Computed values

Task: estimate the PBEsol result for VMn2Hf (Fm-3m).
Answer: calculated density 10.63 g/cm^3, nearest-neighbor distance averaged over all atoms 2.582 Å, lattice constant a 5.963 Å and average nearest-neighbor distance at the 8-coordinate Hf site 2.582 Å

Task: estimate the rVV10 result for AlN (P-6m2) (started as WC type).
Answer: calculated density 3.728 g/cm^3, nearest-neighbor distance averaged over all atoms 2.095 Å, lattice constant a 2.852 Å, cell parameter along the c axis 2.592 Å and min. NN distance for Al 2.095 Å
Experiment gives AlN (wurtzite, P63mc) a density of 3230 kg/m³ (300 K).

Task: estimate the PBEsol result for rock salt ZrO.
Answer: calculated density 7.604 g/cm^3, nearest-neighbor distance averaged over all atoms 2.271 Å, lattice constant a 4.541 Å and average nearest-neighbor distance at the 6-coordinate Zr site 2.271 Å
As measured, ZrO (Fm-3m) has a = 4.62 Å (diffraction).

Task: estimate the PBEsol result for galena (PbS) (Fm3̄m) (+2% uniaxial strain parallel to [110]).
Answer: calculated density 7.677 g/cm^3, nearest-neighbor distance averaged over all atoms 2.948 Å, smallest first-neighbour distance of lead 2.948 Å, longest Pb–X distance (X = first-shell neighbor) 2.963 Å and average lateral strain -0.632 %
As measured, unstrained PbS (cubic, Fm-3m) has a density of 7500 kg/m³ (299 K).

Q: What does PBE give for cubic SiTi (Fm3̄m) ((001) biaxial strain, ε = -1.5%)?
A: The calculated density is 3.909 g/cm^3, the nearest-neighbor distance averaged over all atoms is 2.510 Å, the smallest first-neighbour distance of silicon is 2.510 Å, the longest Si–X distance (X = first-shell neighbor) is 2.561 Å and the strain perpendicular to the (001) plane is 0.522 %.
Experimentally, unstrained SiTi (Pnma) has a density of 4.21 g/cm³ (X-ray).

Q: What does PBE+D3(BJ) give for rhombohedral InBAsN (R3m)?
A: The calculated density is 5.968 g/cm^3, the nearest-neighbor distance averaged over all atoms is 1.837 Å, the lattice constant a is 3.462 Å, the cell parameter along the c axis is 17.25 Å and the mean radius of the first coordination shell around the nitrogen site is 1.516 Å.

Q: What does r2SCAN give for Al3N2P (P3m1)?
A: The calculated density is 2.934 g/cm^3, the nearest-neighbor distance averaged over all atoms is 1.982 Å, the lattice constant a is 3.305 Å and the cell parameter along the c axis is 16.75 Å.

Q: What does PBE give for cubic SrCsI₃ (Pm3̄m)?
A: The calculated density is 3.673 g/cm^3, the nearest-neighbor distance averaged over all atoms is 3.507 Å, the lattice constant a is 6.478 Å and the average nearest-neighbor distance at the 6-coordinate Sr site is 3.239 Å.
In experiments on SrCsI3 (Cmcm), the density is 4.25 g/cm³ (single crystal, Eu-doped).

Q: What does PBEsol give for rhombohedral ordered Cs₀.₅Li₀.₅NbS₃ (R32)?
A: The calculated density is 4.050 g/cm^3, the nearest-neighbor distance averaged over all atoms is 2.508 Å, the lattice constant a is 6.667 Å, the cell parameter along the c axis is 16.55 Å and the average nearest-neighbor distance at the 2-coordinate S site is 2.434 Å.

Task: estimate the PBEsol result for cubic Ir₂MgO₄ (Fd3̄m) ((001) biaxial strain, ε = +2%).
Answer: calculated density 9.576 g/cm^3, nearest-neighbor distance averaged over all atoms 2.064 Å, smallest first-neighbour distance of oxygen 2.060 Å, longest O–X distance (X = first-shell neighbor) 2.080 Å and strain perpendicular to the (001) plane -2.915 %

Task: estimate the PBE result for tetragonal ordered Ca₀.₅Ba₀.₅ZrO₃ (P4/mmm).
Answer: calculated density 5.178 g/cm^3, nearest-neighbor distance averaged over all atoms 2.249 Å, lattice constant a 4.182 Å, cell parameter along the c axis 8.359 Å and average nearest-neighbor distance at the 12-coordinate Ba site 2.998 Å

Task: estimate the PBEsol result for cubic ZrCu (Pm3̄m) (+0.8% uniaxial strain parallel to [110]).
Answer: calculated density 7.675 g/cm^3, nearest-neighbor distance averaged over all atoms 2.786 Å, smallest first-neighbour distance of zirconium 2.786 Å and longest Zr–X distance (X = first-shell neighbor) 2.797 Å
In experiments on unstrained ZrCu (amorphous, metallic glass), the density is 7.33 g/cm³.

Q: What does PBE give for Cu3Au-type Zn₃Mn (remark: not the ground state)?
A: The calculated density is 7.569 g/cm^3, the nearest-neighbor distance averaged over all atoms is 2.690 Å, the lattice constant a is 3.805 Å and the average nearest-neighbor distance at the 12-coordinate Mn site is 2.690 Å.
Experimentally, it has a = 3.86 Å (α, L1_2, below 320 C).

Task: estimate the PBEsol result for orthorhombic CoFeS₂ (Imm2).
Answer: calculated density 6.296 g/cm^3, nearest-neighbor distance averaged over all atoms 2.268 Å, lattice constant a 3.292 Å, cell parameter along the b axis 10.03 Å, cell parameter along the c axis 5.715 Å and average nearest-neighbor distance at the 6-coordinate S site 2.279 Å

Task: estimate the r2SCAN result for cubic TiPbO₃.
Answer: calculated density 8.230 g/cm^3, nearest-neighbor distance averaged over all atoms 2.133 Å, lattice constant a 3.940 Å and average nearest-neighbor distance at the 12-coordinate Pb site 2.786 Å
As measured, TiPbO3 (Pm-3m) has a = 3.961 Å (cubic perovskite). As measured, TiPbO3 (P4mm) has a density of 7.9 g/cm³ (single crystal).

Task: estimate the PBE result for orthorhombic Pb₂ZrO₆ (C222).
Answer: calculated density 4.178 g/cm^3, nearest-neighbor distance averaged over all atoms 2.007 Å, lattice constant a 6.329 Å, cell parameter along the b axis 10.99 Å, cell parameter along the c axis 6.876 Å and average nearest-neighbor distance at the 4-coordinate Pb site 2.073 Å

Q: What does r2SCAN give for NbW3Si8 (Immm)?
A: The calculated density is 8.787 g/cm^3, the nearest-neighbor distance averaged over all atoms is 2.622 Å, the lattice constant a is 4.559 Å, the cell parameter along the b axis is 7.896 Å, the cell parameter along the c axis is 9.126 Å and the average nearest-neighbor distance at the 10-coordinate Nb site is 2.637 Å.

Q: What does PBEsol give for orthorhombic Hg₃Sb (Pmmm)?
A: The calculated density is 12.30 g/cm^3, the nearest-neighbor distance averaged over all atoms is 3.171 Å, the lattice constant a is 3.171 Å, the cell parameter along the b axis is 5.524 Å, the cell parameter along the c axis is 5.575 Å and the average nearest-neighbor distance at the 12-coordinate Hg site is 3.313 Å.

Q: What does PBEsol give for Ge2SSe (P4/nmm)?
A: The calculated density is 5.242 g/cm^3, the nearest-neighbor distance averaged over all atoms is 2.671 Å, the lattice constant a is 3.862 Å, the cell parameter along the c axis is 10.89 Å and the average nearest-neighbor distance at the 6-coordinate Ge site is 2.728 Å.

Q: What does PBE give for monoclinic Ni₂CoMnB₄ (Pm)?
A: The calculated density is 7.120 g/cm^3, the nearest-neighbor distance averaged over all atoms is 1.962 Å, the lattice constant a is 3.971 Å, the cell parameter along the b axis is 3.009 Å, the cell parameter along the c axis is 5.358 Å and the angle between the a and c axes of the conventional cell is 90.55 deg.

Q: What does PBE give for HfZrVNb2N5 (Imm2)?
A: The calculated density is 8.759 g/cm^3, the nearest-neighbor distance averaged over all atoms is 2.183 Å, the lattice constant a is 3.127 Å, the cell parameter along the b axis is 4.437 Å, the cell parameter along the c axis is 15.76 Å and the average nearest-neighbor distance at the 6-coordinate V site is 2.184 Å.

Q: What does PBE give for orthorhombic NbTa₂SbO₁₀ (Amm2)?
A: The calculated density is 4.988 g/cm^3, the nearest-neighbor distance averaged over all atoms is 1.883 Å, the lattice constant a is 7.193 Å, the cell parameter along the b axis is 7.160 Å, the cell parameter along the c axis is 9.522 Å and the average nearest-neighbor distance at the 3-coordinate Sb site is 1.911 Å.

Task: estimate the PBE result for rhombohedral AlVO₃ (R3c) (opposite spins on successive (101̄0) layers).
Answer: calculated density 4.398 g/cm^3 and nearest-neighbor distance averaged over all atoms 1.894 Å

Task: estimate the PBEsol result for tetragonal Ni₂Nb₈SiSb (P422).
Answer: calculated density 8.509 g/cm^3, nearest-neighbor distance averaged over all atoms 2.553 Å, lattice constant a 6.235 Å, cell parameter along the c axis 5.073 Å and average nearest-neighbor distance at the 10-coordinate Sb site 2.737 Å